When CoAl5 (R-3c) is calculated with PBEsol, the volume per atom is 14.4 Å³/atom.
We ran PBE on InAlTe₂ (R3̄m) (cell parameters taken from LiAlTe₂) and found that its ⟨dNN⟩ is 2.855 angstrom and its average distance from the In site to its 6 nearest neighbors is 3.048 angstrom.
When Ge₄SSe₃ (Pmm2) (at 1.5 gigapascals) is calculated with rev-vdW-DF2, the a is 3.948 angstrom, the lattice parameter b is 3.979 angstrom, the c-axis lattice parameter is 10.99 angstrom, the density is 5.379 g/cm3, the ⟨dNN⟩ is 2.493 angstrom and the minimum first-shell distance around Ge is 2.378 angstrom.
When FeAl2 (I4/mmm) (on the lattice of RuAl2) is calculated with PBEsol, the ⟨dNN⟩ is 2.564 angstrom and the average distance from the Fe site to its 14 nearest neighbors is 2.772 angstrom.
We ran PBE+D3(BJ) on NaAg₃I₄ (P4̄3m) and found that its enthalpy of formation is -0.63 eV/atom.
When BaSr₂Ti₃O₉ (P4/mmm) (uniaxial [110] strain of -1.5%) is calculated with PET-OMat-S (machine-learned potential), the E_strain is 2.441 meV/atom and the tension-positive uniaxial stress is -4.167 GPa.
When IrAl₅Cu (P6̄m2) ((0001)-plane biaxial strain: +3%) is calculated with PET-OMAD-S (machine-learned potential), the volume per atom is 15.3 Å³/atom.
We ran PBE on Ba2SrTi2SnO9 (Cmmm) (remark: doubtful) and found that its electron effective mass is 1.51 mₑ.
When Sr₂RuSnO₆ (P4/mbm) is calculated with PBEsol, the volume per atom is 12.5 Å³/atom.
When B1 RbF ((110)-plane biaxial strain: -2%) is calculated with HSE06@PBE, the theoretical direct gap Eg,dir is 7.699 eV. When unstrained RbF (rock salt, Fm-3m) is measured, the band gap is 10.3 eV (mostly low-temperature values).
When Ag₁₁CuSn₄ (Pmm2) (+2.4% (001) biaxial strain, out-of-plane dimension fixed) is calculated with PBE, the ⟨dNN⟩ is 2.984 angstrom, the minimum first-shell distance around Sn is 2.963 angstrom and the distance from tin to the furthest atom in its first coordination sphere is 3.140 angstrom.
We ran PBE on Ge₂ZrTiO₆ (R3m) (uniaxial [0001] strain of +1.2%) and found that its E_strain is 0.497 meV/atom and its tension-positive uniaxial stress is 1.201 GPa.
We ran PW91 on Janus SnSSe and found that its theoretical bandgap is 0.73 eV. In the lab, SnSSe (alloy, P-3m1) shows a band gap of 1.59 eV (nanostructure, diffuse reflectance).
We ran LDA on Nb2Zr2N3 (I4/mmm) (+1.2% uniaxial strain along [110]) and found that its mean density of states in a window of roughly ±0.2 eV centred on EF is 0.478 states/eV per atom.
When Zn₃Ge₃P₄F₄ (Imm2) is calculated with vdW-DF, the theoretical bandgap is 0.00 eV.
We ran GFN1-xTB (tight binding) on In3PAs2 (Cmc21) and found that its G_VRH is 17.90 GPa, its VRH Young's modulus is 48.69 GPa, its Hill-averaged Poisson ratio is 0.360, its estimated Vickers hardness (empirical correlation) is 2.703 GPa, its polycrystalline longitudinal sound velocity is 3.931 km/s and its speed of sound (shear waves, polycrystal) is 1.840 km/s.
We ran PBE on ZnO ((112̄0)-plane biaxial strain: +1.5%) and found that its E_strain is 3.008 meV/atom and its mean biaxial stress (tension positive) is 2.760 GPa.
When Eu5CuPb3 (P63/mcm) is calculated with PBE+U, the highest spin moment of any atom is 6.760 μB.
When TaSiC2 (P3m1) (+3% biaxial strain in the (0001) plane) is calculated with PBEsol, the mean density of states in a window of roughly ±0.4 eV centred on EF is 0.278 states/eV per atom, the E_strain is 23.33 meV/atom and the mean biaxial stress (tension positive) is 10.28 GPa.
We ran PBEsol on La₂NiSiSe₆ (P4/mmm) (at 5 gigapascals) and found that its mean density of states in a window of roughly ±0.2 eV centred on EF is 0.396 states/eV per atom.
When YSc2GaN4 (P2/m) is calculated with PET-MAD-S 1.6+D3(BJ) (machine-learned potential), the bulk modulus B is 189 GPa.
We ran r²SCAN0 on CSi2O6 (C2) and found that its theoretical bandgap is 9.52 eV.
When Ba2SO (P4/mmm) is calculated with HSE06@PBE, the theoretical bandgap is 3.03 eV.
We ran LDA on PbSiGe₂ (P3m1) (+1.5% (0001) biaxial strain, out-of-plane dimension fixed) and found that its electronic density of states at the Fermi level N(EF) is 0.259 states/eV per atom.